DFT results

HSE12s predicts that AuPd4 (space group I4/mmm) has a calculated band-gap energy of 0.00 eV.
r2SCAN predicts that Ca4WSnO8 (space group P4/mmm) has a DOS within ~0.4 eV of EF of 0.183 states/eV per atom.
r²SCAN+SOC gives AuCu₂Ag (space group I4̄m2, No. 119) a calculated band-gap energy of 0.00 eV.
HSE06 gives ZrIr₃Ga₂ (space group P4/mmm, No. 123) (under an applied pressure of 5 GPa) (remark: doubtful) an elastic stiffness coefficient c11 of 450.7 GPa and an elastic stiffness coefficient c12 of 136.6 GPa.
PBEsol predicts that AcAgSeO₆ (space group P312, No. 149) has a volume of 13.9 Å³/atom.
r²SCAN+D3(BJ) predicts that γ-selenium dioxide (space group Pmc2₁, No. 26) has a calculated minimum direct energy gap of 4.207 eV.
DSH predicts that KNaMnH₆ (space group P4₂/mmc, No. 131) has a magnetic moment of 0.33 μB per atom.
PET-OMat-S (machine-learned potential) gives Ru₄IrNi (space group P3m1, No. 156) a volume of 13.5 Å³/atom.
r2SCAN predicts that Sn5STe4 (space group Imm2) (-1.5% biaxial strain in the (100) plane) has a lattice parameter a of 4.441 Å, a b-axis lattice constant of 30.84 Å, a cell length c of 4.528 Å, a D_calc of 6.083 g/cm³, an avg. NN distance rNN of 2.961 Å and a min. Sn–1NN distance of 2.761 Å.
PBEsol gives Ti2TaNbCo4Al4 (space group Cm) (-3% biaxial strain in the (001) plane) a DOS within ~0.4 eV of EF of 0.614 states/eV per atom, an E(ε) − E(0) of 20.98 meV/atom and a mean in-plane stress (negative in compression) of -7.982 GPa.
rev-vdW-DF2 gives ferrous metasilicate (space group Pmma, No. 51) (remark: doubtful: it relaxed to a cell whose proportions differ from the given one's by over 8%) a formation energy per atom of -2.04 eV per atom. In the lab, FeSiO3 (phase not stated) shows a formation enthalpy of -273.5 kcal/mol (291 K).
TM predicts that 4H(b)-tantalum diselenide ((101̄0) in-plane biaxial strain of +2.4%, no out-of-plane cell relaxation) has a DOS within ~0.4 eV of EF of 0.562 states/eV per atom.
optB86b-vdW predicts that ZrTiVN3 (space group P-3m1) (P-3m1 order with 0% unlike pairs) has a calculated band-gap energy of 0.00 eV.
PBEsol predicts that Na₂SrCdSb₂ (space group P4̄m2, No. 115) has a bulk modulus of 23 GPa.
HSE06 predicts that a sheet of Ge2SeTe (+0.75% biaxial strain in its plane) has an electron affinity χ of 3.32 eV.
r2SCAN predicts that CaFeF5 (space group Immm) has a volume of 14.8 Å³/atom. As measured, CaFeF5 (P21/c) has a volume of 14.11 Å³/atom (diffraction).
PBEsol gives LaRuPbSi (space group P2₁/m, No. 11) a DOS within ~0.2 eV of EF of 0.430 states/eV per atom.
PBEsol predicts that n-butane (C₄H₁₀) has a hole effective mass mh* harmonically averaged over directions of 3.239 mₑ.
vdW-DF-cx predicts that HfPtO₄ (space group C2/m, No. 12) (remark: doubtful: it includes the strain energy of another functional's geometry) has a formation energy per atom of -1.97 eV per atom.
SCAN+rVV10 predicts that CoPtNi₂Ge₂ (space group P4mm, No. 99) (fixed PdPtNi₂Ge₂ cell) has a magnetic moment of 0.17 μB per atom.
LDA predicts that manganese iodide (space group C2/m, No. 12) (fixed MnAt₂ cell) has a highest spin magnetic moment among all atomic sites of 4.737 μ_B. When unstrained MnI2 (CdI2 type, P-3m1) is measured, the ordered moment is 4.6 μB (for Mn, helimagnetic phase).
HSE06 predicts that Ga₆AlAsSb₆ (space group Imm2, No. 44) has an electron band mass of 0.05 mₑ.
rVV10 predicts that FePdP (space group P4/nmm) has a min. optical phonon freq. at Γ (imag. as negative) of 57.87 1/cm.
HSE06+D3(BJ) gives C6H22Br4N2Sn (space group P-1) (at 3 GPa) a calculated minimum direct energy gap of 5.381 eV and a hole effective mass mh* harmonically averaged over directions of 2.206 mₑ.
r2SCAN predicts that WMo₆ (space group C2/m, No. 12) (under biaxial strain of -0.8% in the (001) plane) has a lattice parameter a of 17.99 Å, a b-axis lattice constant of 4.428 Å, a cell length c of 2.758 Å, a D_calc of 11.54 g/cm³, an avg. NN distance rNN of 2.715 Å and a min. W–1NN distance of 2.719 Å.
SevenNet-l3i5 (machine-learned potential) predicts that Co₃Fe (space group Pmmn, No. 59) has a min. optical phonon freq. at Γ (imag. as negative) of 91.72 1/cm.
LDA gives 1T-silicon ditelluride a reflectance R at λ = 589 nm of 37.62 %, a real part of the complex refractive index at 589 nm of 2.736, a 589 nm extinction coefficient of 1.893, a real part of the complex refractive index at 193 nm of 1.395 and a 193 nm extinction coefficient of 2.459.
PBEsol+DMFT predicts that Sr₂Rh₂GeSi (space group P4mm, No. 99) has a largest long-lived d-shell local moment in the paramagnetic state of 0.027 μ_B, an instantaneous d-shell moment (maximum over sites) of 1.146 μ_B and a quasiparticle mass renormalization of 1.024.
PBEsol predicts that Mg3Zn3Se2Te4 (space group P3m1) has an elastic stiffness coefficient c33 of 80.07 GPa, an elastic stiffness coefficient c44 of 13.64 GPa, a Poisson's ratio from the Hill-averaged bulk and shear moduli of 0.333, a longitudinal sound velocity vl (polycrystalline) of 3.890 km s⁻¹, a polycrystalline shear wave velocity of 1.946 km s⁻¹ and a ΘD (elastic) of 213.3 K.
HISS predicts that PdPt3Si4 (space group Cc) (remark: doubtful: it includes the strain energy of another functional's geometry) has a ΔE vs. Pm order of -2.218 meV/atom.
r²SCAN+D3(BJ) predicts that tin disulfide (space group P2₁/c, No. 14) has a calculated minimum direct energy gap of 2.179 eV. Experiment gives SnS2 (CdI2 type (C6), P-3m1) a smallest direct gap of 2.88 eV (direct transition, optical absorption).
HSE06 gives niobium monocarbide (space group F4̄3m, No. 216) a bulk modulus of 226 GPa. As measured, NbC (Fm-3m) has a bulk modulus of 296 GPa.